Calculated properties

trigonal Ge$_{6}$O (space group P-31c) was studied in DFT (PBEsol), where its formation energy per atom equals 0.06 eV/atom. HfAl (space group P4/mmm) was studied in DFT (PBEsol), where its formation energy per atom equals -0.36 eV/atom. In experiments on HfAl (Cmcm), the formation enthalpy is -79.79 kJ/mol (direct synthesis calorimetry). Within PET-OMAD-S (machine-learned potential), trigonal HgZn$_{2}$SeTe$_{2}$ (space group P3m1) is found to have a formation energy per atom of -0.35 eV/atom. SnSi7 (space group Pm) was studied in DFT (PBE), where its formation energy per atom equals 0.07 eV/atom. Within DFT (PBE), tetragonal ScTaN$_{2}$F$_{2}$ (space group P-4m2) is found to have a formation energy per atom of -2.13 eV/atom. monoclinic GeSiSb$_{2}$O (space group Cc) was studied in r2SCAN meta-GGA (remark: doubtful: it includes the strain energy of another functional's geometry), where its formation energy per atom equals -0.40 eV/atom. LiGaF4 (space group P-43m) was studied in DFT (PBEsol), where its formation energy per atom equals -2.66 eV/atom. monoclinic HfTiSi$_{2}$ (space group P2$_{1}$/m) was studied in DFT (PBE), where its formation energy per atom equals -0.79 eV/atom.